Simulation summary

Compound, Space group, System, Method, Remark, Result, measured
α-Ga2O3, R-3c, "Se substituting for Ga, 1 in 16", HSE06, -, lattice constant a 5.019 Å; lattice constant c 13.51 Å; mean distance from the doped site to its 6 nearest neighbours 2.248 Å; change in volume per atom 2.015 %, -
ordered In₀.₈₇₅Ga₀.₁₂₅As₀.₈₇₅Sb₀.₁₂₅, No. 8, "point defect Cd_In (site 1 of 5), 1 in 14", r2SCAN, -, lattice constant a 12.27 Å; lattice constant b 8.565 Å; lattice constant c 8.658 Å; mean distance from the doped site to its 4 nearest neighbours 2.674 Å; change in volume per atom -0.238 %, -
BaGa₃Al₄, No. 123, "point defect Ca_Ba, 1 in 4", r2SCAN, -, lattice constant a 4.544 Å; lattice constant c 7.990 Å; mean distance from the doped site to its 16 nearest neighbours 3.433 Å; change in volume per atom -1.842 %, -
Ba₃Sr₂Pd, No. 71, -, r2SCAN, -, lattice constant a 4.494 Å; lattice constant b 6.342 Å; lattice constant c 22.50 Å; density 3.591 g/cm³; mean distance to the nearest neighbour 3.579 Å; shortest distance between two atoms 3.158 Å, -
ordered MgGa₄.₅Al₀.₅, No. 123, "point defect Zn_Ga (site 1 of 4), 1 in 18", r2SCAN, "doubtful: the k-mesh, or the interpolation on it, may be too coarse", lattice constant a 4.118 Å; lattice constant c 12.30 Å; mean distance from the doped site to its 12 nearest neighbours 2.869 Å; change in volume per atom -0.920 %, -
Ga₂Al₅Sb₇, No. 160, -, r2SCAN, -, lattice constant a 4.360 Å; lattice constant c 74.72 Å, -
Mo₂CrMn₃, No. 166, "point defect W_Mo, 1 in 8", r2SCAN, doubtful, lattice constant a 4.893 Å; lattice constant c 11.46 Å; mean distance from the doped site to its 16 nearest neighbours 2.855 Å; change in volume per atom 7.129 %, -
güggenite (MgCu₂O₃), -, -, r2SCAN, -, lattice constant a 4.021 Å; lattice constant b 9.350 Å; lattice constant c 3.179 Å; density 5.540 g/cm³; mean distance to the nearest neighbour 1.928 Å; mean distance from Cu to its 4 nearest neighbours 1.963 Å, "a = 4, b = 9.35, c = 3.19 Å (diffraction, on the paper's own axes)"
IrRh₆Pd, No. 123, "point defect Co_Pd, 1 in 4", r2SCAN, -, lattice constant a 3.807 Å; lattice constant c 7.626 Å; mean distance from the doped site to its 12 nearest neighbours 2.675 Å; change in volume per atom -0.680 %, -
Na₂CaPbCl₆, No. 146, "point defect Br_Cl (site 2 of 2), 1 in 18", HSE06, -, lattice constant a 7.147 Å; lattice constant c 19.18 Å; mean distance from the doped site to its 4 nearest neighbours 2.960 Å; change in volume per atom 0.924 %, -
Sc4AuCu2Ga, R-3m, -, r2SCAN, -, lattice constant a 4.670 Å; lattice constant c 22.93 Å, -
Sr₂Zn₃InAl₄, No. 21, -, r2SCAN, -, lattice constant a 6.161 Å; lattice constant b 6.171 Å; lattice constant c 11.34 Å, -
Zr₂VCN₂, No. 156, "point defect Mo_V, 1 in 4", PBEsol, -, lattice constant a 3.168 Å; lattice constant c 7.587 Å; mean distance from the doped site to its 6 nearest neighbours 2.194 Å; change in volume per atom 0.990 %, -
Sc2BiSe, R-3m, -, r2SCAN, -, lattice constant a 4.027 Å; lattice constant c 20.12 Å; density 6.661 g/cm³; mean distance to the nearest neighbour 2.823 Å; shortest distance between two atoms 2.775 Å, -
Ta₄W₃Ir, No. 47, "point defect Hf_Ta (next to 8 W), 6.25% Hf", r2SCAN, -, lattice constant a 3.242 Å; lattice constant b 4.551 Å; lattice constant c 9.049 Å; mean distance from the doped site to its 8 nearest neighbours 2.830 Å; change in volume per atom 0.461 %, -
Ba₃ZrTa₂O₉, No. 123, -, r2SCAN, -, lattice constant a 4.129 Å; lattice constant c 12.39 Å, -
Ir₂Rh₇, No. 162, "point defect Fe_Ir, 1 in 6", r2SCAN, -, lattice constant a 4.658 Å; lattice constant c 6.592 Å; mean distance from the doped site to its 12 nearest neighbours 2.674 Å; change in volume per atom -0.384 %, -
W2TiMoSe8, Pmm2, "Bi substituting for Se (next to 1 Mo and 2 W), 1 in 16", r2SCAN+rVV10, -, lattice constant a 3.326 Å; lattice constant b 13.16 Å; lattice constant c 5.839 Å; mean distance from the doped site to its 3 nearest neighbours 2.889 Å; change in volume per atom 1.645 %, -
In₄N₂PAs, No. 156, "point defect Te_P, 1 in 4", r2SCAN, -, lattice constant a 3.911 Å; lattice constant c 12.95 Å; mean distance from the doped site to its 4 nearest neighbours 2.811 Å; change in volume per atom 2.865 %, -
Mg₂Pt₃Pd₈, No. 2, -, r2SCAN, -, lattice constant a 4.775 Å; lattice constant b 6.240 Å; lattice constant c 7.316 Å, -
GaAlBN3, P21, "Ge substituting for B, 1 in 6", r2SCAN, -, lattice constant a 5.164 Å; lattice constant b 4.849 Å; lattice constant c 5.177 Å; mean distance from the doped site to its 4 nearest neighbours 1.885 Å; change in volume per atom 4.137 %, -
tellurium disulfide (TeS₂), No. 5, "point defect Se_S, 1 in 16", r2SCAN+D3(BJ), -, lattice constant a 7.923 Å; lattice constant b 4.184 Å; lattice constant c 4.927 Å; mean distance from the doped site to its nearest neighbour 2.252 Å; change in volume per atom 0.524 %, -
HfNbMn₂, No. 123, -, PBEsol, -, lattice constant a 3.066 Å; lattice constant c 6.164 Å; density 10.92 g/cm³; mean distance to the nearest neighbour 2.640 Å; shortest distance between two atoms 2.620 Å, -
V₃Pd₂, No. 139, -, r2SCAN, -, lattice constant a 2.969 Å; lattice constant c 15.76 Å, -
Ni2AuIn, I-4m2, -, r2SCAN, -, lattice constant a 3.836 Å; lattice constant c 7.857 Å; density 12.33 g/cm³; mean distance to the nearest neighbour 2.713 Å; shortest distance between two atoms 2.713 Å, -
AlB₃As₄, No. 160, -, r2SCAN, -, lattice constant a 3.525 Å; lattice constant c 35.33 Å; density 4.707 g/cm³; mean distance to the nearest neighbour 2.111 Å; shortest distance between two atoms 2.072 Å, -
Pt₂CuAl₃, No. 115, "point defect Ni_Pt, 1 in 8", r2SCAN, -, lattice constant a 4.113 Å; lattice constant c 5.840 Å; mean distance from the doped site to its 8 nearest neighbours 2.421 Å; change in volume per atom -1.749 %, -
Mg6CdZnO8, C2/m, -, HSE06, -, lattice constant a 19.94 Å; lattice constant b 3.021 Å; lattice constant c 5.245 Å, -
Zr3C2Sn, P63/mmc, "Sc substituting for Zr (3-fold site), 1 in 18", r2SCAN, -, lattice constant a 3.371 Å; lattice constant c 20.04 Å; mean distance from the doped site to its 3 nearest neighbours 2.280 Å; change in volume per atom 0.022 %, -
Fr₂NbF₆, No. 164, -, PBEsol, -, lattice constant a 6.404 Å; lattice constant c 5.078 Å, -
delta-Pd₂Al₃, -, "point defect Sn_Pd, 1 in 18", r2SCAN, -, lattice constant a 4.254 Å; lattice constant c 5.164 Å; mean distance from the doped site to its 11 nearest neighbours 2.845 Å; change in volume per atom 1.787 %, -
SrLa₅In₄, No. 123, "point defect Cd_In (site 2 of 2), 1 in 16", r2SCAN, -, lattice constant a 3.956 Å; lattice constant c 22.04 Å; mean distance from the doped site to its 8 nearest neighbours 3.410 Å; change in volume per atom -0.153 %, -